When undoped MgO (Fm-3m) is measured, the band gap is 7.7 eV (direct, optical).
Q: What does PBE0@PBE give for a Zn dopant on a Mg site in MgO (1 of 16 replaced)?
A: The calculated widest band gap in the vicinity of the Fermi level is 6.987 eV and the calculated E_LUMO − E_HOMO is 6.987 eV.

Measurements on BeSe (F-43m) find a band gap of 4.0 eV.
Task: estimate the PBEsol+D3(BJ) result for zinc-blende BeSe in F-43m.
Answer: calculated widest band gap in the vicinity of the Fermi level 3.770 eV and calculated E_LUMO − E_HOMO 3.770 eV

Q: What does PW91 give for a P dopant on a Te site (next to 3 W) in MoS2Te2W in P3m1 (1 of 8 replaced) (remark: doubtful: the k-mesh, or the interpolation on it, may be too coarse)?
A: The calculated widest band gap in the vicinity of the Fermi level is 0.228 eV.

Task: estimate the GGA-PBEsol result for a neutral Al-on-In antisite (site 1 of 2) in In2GaAl2N5 in R3m (30-atom cell).
Answer: calculated widest band gap in the vicinity of the Fermi level 0.790 eV and calculated E_LUMO − E_HOMO 0.790 eV

Task: estimate the GGA-PBEsol result for a neutral Na vacancy in NaCdP in P63mc (24-atom cell).
Answer: calculated widest band gap in the vicinity of the Fermi level 0.214 eV and calculated E_LUMO − E_HOMO 0.000 eV

Q: What does B3LYP give for a neutral P vacancy (next to 1 Ga and 3 In) in In2GaP3 in P3m1 (under +0.5% of biaxial strain in the (0001) plane ({111} on the underlying cubic axes), 24-atom cell)?
A: The calculated widest band gap in the vicinity of the Fermi level is 0.585 eV and the calculated E_LUMO − E_HOMO is 0.000 eV.

Q: What does GGA-PBEsol give for ordered Cd0.5Zn0.5S in P-4m2?
A: The calculated widest band gap in the vicinity of the Fermi level is 1.305 eV and the calculated E_LUMO − E_HOMO is 1.305 eV.

Task: estimate the r2SCAN+D3(BJ) result for BiSbTe2 in P3m1.
Answer: calculated widest band gap in the vicinity of the Fermi level 0.258 eV and calculated E_LUMO − E_HOMO 0.258 eV

When undoped Li2O (Fm-3m) is measured, the band gap is 8.0 eV (single crystal).
Task: estimate the PBE+D3 result for a Zn dopant on a Li site in α-Li2O (1 of 16 replaced).
Answer: calculated widest band gap in the vicinity of the Fermi level 3.661 eV and calculated E_LUMO − E_HOMO 0.000 eV

When undoped GeO2 (rutile, P42/mnm) is measured, the band gap is 4.6 eV.
Task: estimate the PBE+D3 result for P substituting for O in rutile GeO2 in P42/mnm (1 in 16).
Answer: calculated widest band gap in the vicinity of the Fermi level 0.430 eV and calculated E_LUMO − E_HOMO 0.000 eV

Q: What does HSE06 hybrid DFT give for CaCu2O2 in I41/amd?
A: The calculated widest band gap in the vicinity of the Fermi level is 2.891 eV and the calculated E_LUMO − E_HOMO is 2.891 eV.

Task: estimate the HSE06@PBE result for ordered Sn0.5Si2.5N4 in R-3m.
Answer: calculated widest band gap in the vicinity of the Fermi level 3.839 eV and calculated E_LUMO − E_HOMO 3.839 eV

Task: estimate the PBE0 result for a neutral missing Te atom (site 1 of 4) in Ge4SSnTe4 in Cm (supercell of 30 atoms) (remark: doubtful).
Answer: calculated widest band gap in the vicinity of the Fermi level 0.667 eV

Task: estimate the HSE06 hybrid DFT result for Ga3Al5N8 in P3m1.
Answer: calculated widest band gap in the vicinity of the Fermi level 4.444 eV and calculated E_LUMO − E_HOMO 4.444 eV

Measurements on undoped GaInO3 (β-Ga2O3 type, C2/m) find a band gap of 3.3 eV (approximate).
Q: What does HSE06@PBE give for a neutral In-on-Ga antisite defect in hexagonal GaInO3 in P63/mmc (supercell of 30 atoms)?
A: The calculated widest band gap in the vicinity of the Fermi level is 3.209 eV and the calculated E_LUMO − E_HOMO is 3.209 eV.

Q: What does HSE06 hybrid DFT give for ordered Si0.875Ge0.125 in P-43m?
A: The calculated widest band gap in the vicinity of the Fermi level is 0.993 eV and the calculated E_LUMO − E_HOMO is 0.993 eV.

When undoped SiC (2H, P63mc) is measured, the band gap is 3.2 eV.
Task: estimate the GFN1-xTB (tight binding) result for P substituting for Si (site 2 of 5) in SiC in P3m1 (1 in 20).
Answer: calculated widest band gap in the vicinity of the Fermi level 2.220 eV and calculated E_LUMO − E_HOMO 0.000 eV

In the lab, Ba0.5Sr0.5TiO3 (alloy, Pm-3m) shows an optical gap of 3.96 eV (film).
Q: What does r2SCAN0 give for BaSrTi2O6 in R3m?
A: The calculated widest band gap in the vicinity of the Fermi level is 4.690 eV and the calculated E_LUMO − E_HOMO is 4.690 eV.

Q: What does r2SCAN+D3(BJ) give for GeMg2O6Sn in R3?
A: The calculated widest band gap in the vicinity of the Fermi level is 3.594 eV and the calculated E_LUMO − E_HOMO is 3.594 eV.

Q: What does GGA-PBE give for neutral Li in an interstitial position in GeIn2O7Si in Cm (supercell of 33 atoms)?
A: The calculated widest band gap in the vicinity of the Fermi level is 2.555 eV and the calculated E_LUMO − E_HOMO is 0.000 eV.

Q: What does GGA-PBE give for an In dopant on a Ga site (site 1 of 3) in Al2Ga3N6Sc in P3m1 (1 of 9 replaced)?
A: The calculated widest band gap in the vicinity of the Fermi level is 2.371 eV and the calculated E_LUMO − E_HOMO is 2.371 eV.

Task: estimate the r2SCAN0 result for a neutral missing N atom (next to 3 Ge) in ordered Ge1.5Si1.5N4 in P-6 (supercell of 28 atoms).
Answer: calculated widest band gap in the vicinity of the Fermi level 2.324 eV, calculated E_LUMO − E_HOMO 0.000 eV, total spin moment per cell 1 Bohr magnetons and largest on-site spin moment 0.145 Bohr magnetons

Q: What does PBE+D3 give for ordered Sn0.2Si0.8C in I-4m2?
A: The calculated widest band gap in the vicinity of the Fermi level is 1.102 eV and the calculated E_LUMO − E_HOMO is 1.102 eV.

Measurements on AlCuSe2 (I-42d) find a band gap of 2.67 eV (295 K).
Q: What does PBE+D3(BJ) give for chalcopyrite AlCuSe2 in I-42d?
A: The calculated widest band gap in the vicinity of the Fermi level is 1.274 eV and the calculated E_LUMO − E_HOMO is 1.274 eV.